alpha-La2S3: calculated and measured properties

### Debye temperature
| source | value | notes |
|---|---|---|
| PBE0 | 305 K | calculated |
| r²SCAN0 | 310 K | calculated |
| LDA | 319 K | calculated |
| RPBE | 270 K | calculated |
| r2SCAN | 300 K | calculated |
| LAK | 289 K | calculated |
| PBE+D3 | 307 K | calculated |
| optB86b-vdW | 306 K | calculated |
| HSE06+D3 | 327 K | calculated |
| HSE06 | 304 K | calculated |
| HSEsol | 318 K | calculated |
| BEEF-vdW | 285 K | calculated |
| PBE | 289 K | calculated |
| PBEsol | 309 K | calculated |
| expt. | 317 K | α |

### Volume
| source | value | notes |
|---|---|---|
| PBE | 25.22 Å³/atom | calculated |
| r2SCAN | 25.27 Å³/atom | calculated |
| vdW-DF2 | 27.11 Å³/atom | calculated |
| B3LYP | 26.24 Å³/atom | calculated |
| LAK | 26.22 Å³/atom | calculated |
| HSE06 | 24.99 Å³/atom | calculated |
| LDA | 23.57 Å³/atom | calculated |
| PBEsol | 24.11 Å³/atom | calculated |
| AM05 | 24.25 Å³/atom | calculated |
| N12 | 24.15 Å³/atom | calculated |
| MS2 | 24.86 Å³/atom | calculated |
| rVV10 | 25.64 Å³/atom | calculated |
| vdW-DF-cx | 24.29 Å³/atom | calculated |
| r²SCAN+D4 | 25.01 Å³/atom | calculated |
| expt. | 25.78 Å³/atom | diffraction |

### Formation energy
| source | value | notes |
|---|---|---|
| HSE06 | -2.437 eV/atom | calculated |
| vdW-DF2 | -2.413 eV/atom | calculated |
| LDA | -2.353 eV/atom | calculated |
| RPBE | -2.129 eV/atom | calculated |
| r2SCAN | -2.517 eV/atom | calculated |
| PBE | -2.207 eV/atom | calculated |
| MACE-MPA-0+D3(BJ) (machine-learned potential) | -2.372 eV/atom | calculated |
| PBEsol | -2.254 eV/atom | calculated |
| SCAN | -2.526 eV/atom | calculated |
| r²SCAN+D3 | -2.551 eV/atom | calculated |
| BEEF-vdW | -2.261 eV/atom | calculated |
| PBE0 | -2.474 eV/atom | calculated |
| optB88-vdW | -2.377 eV/atom | calculated |
| B3LYP | -2.506 eV/atom | calculated |
| expt. | -1287 kJ/mol, or -2.668 eV/atom | formation enthalpy, orthorhombic |
| expt. | -1184 kJ/mol, or -2.454 eV per atom | formation enthalpy |
| expt. | -1184.1 kJ/mol, or -2.4545 eV/atom | formation enthalpy, rhomb, 298 K |